Calculated properties

Formula & Symmetry & System & Method & Remark & Average volume per atom [Å³/atom] & observed \\
\hline
carbon diselenide (CSe$_2$) & P4$_2$/mnm, No. 136 & at 0.5 GPa, initial structure P41212 & HSE06+D3 & - & 31.4 & - \\
B2 NiMn & - & [001] axis strained uniaxially by -2% & hybrid DFT (HSE06) & - & 12.9 & unstrained NiMn (Pm-3m): volume 13.23 Å³/atom (diffraction) \\
cadmium mercury zinc sulfide Cd$_3$HgZn$_4$S$_8$ & R3m, No. 160 & - & hybrid DFT (HSE06) & - & 22.7 & - \\
tungsten molybdenum oxide WMoO$_6$ & P4/mmm, No. 123 & - & DFT (r2SCAN) & - & 13.7 & - \\
Mg4RhPd2Ag & R-3m & - & SevenNet-0 (machine-learned potential) & - & 16.5 & - \\
2H-niobium diselenide & - & [1$\bar{1}$00] axis strained uniaxially by +3% & rVV10 & - & 23.4 & unstrained NbSe2 (P63/mmc): volume 21.44 Å³/atom (diffraction) \\
Ti$_4$Ir$_2$Co$_4$NiPtAl$_4$ & I$\bar{4}$2m, No. 121 & [001] axis strained uniaxially by -2% & DFT (r2SCAN) & - & 13.3 & - \\
calcium indium antimonide CaIn$_2$Sb & P4/mmm, No. 123 & - & AM05 & - & 26.3 & - \\
TaNb3N4 & Cm & - & DFT (r2SCAN) & - & 10.9 & - \\
TiCrAlC & P-3m1 & - & DFT-LDA & - & 11.9 & - \\
intermetallic SrCaPt$_6$Al$_4$ & P6/mmm, No. 191 & - & PET-MAD-S 1.6 (machine-learned potential) & - & 18.0 & - \\
LaFCl$_2$ & R3m, No. 160 & [1$\bar{1}$00] axis strained uniaxially by +0.5% & PBEsol+D3 & doubtful: it relaxed to a cell whose proportions differ from the given one's by over 8% & 22.0 & - \\
intermetallic PtAl$_3$ & P6$_3$/mmc, No. 194 & - & PET-MAD-S 1.6 (machine-learned potential) & - & 15.8 & - \\
Ti7Mn2 & C2/m & - & DFT (PBEsol) & - & 14.9 & - \\
C3H5N9 & P-1 & - & rVV10 & - & 9.7 & volume 9.92 Å³/atom (150 K, diffraction) \\
HfSn$_3$S$_6$Te$_2$ & P3m1, No. 156 & - & rev-vdW-DF2 & - & 24.8 & - \\
wolframite-type iron orthoniobate & - & (001) plane strained biaxially by +1% & DFT (PBEsol) & - & 10.9 & unstrained FeNbO4 (P2/c): volume 10.82 Å³/atom (diffraction) \\
intermetallic Fe$_6$PtPdNi$_2$ & P4mm, No. 99 & - & MACE-MPA-0 (machine-learned potential) & - & 12.7 & - \\
InAlPSb & P2$_1$/m, No. 11 & - & DFT (PBEsol) & - & 22.1 & - \\
Nb3Fe & P4/mmm & - & DFT (PBEsol) & - & 15.5 & - \\
silver cobalt titanium selenide Ag$_2$Co$_2$TiSe$_6$ & P$\bar{3}$1m, No. 162 & - & MACE-MPA-0 (machine-learned potential) & - & 20.5 & - \\
AgNCO & P2$_1$/m, No. 11 & - & rVV10 & - & 15.0 & volume 14.89 Å³/atom (diffraction) \\
C$_6$FI$_2$N$_3$O$_6$ & C2, No. 5 & - & rVV10 & - & 15.9 & - \\
VMo5Sn2 & P-4m2 & - & DFT (r2SCAN) & - & 16.3 & - \\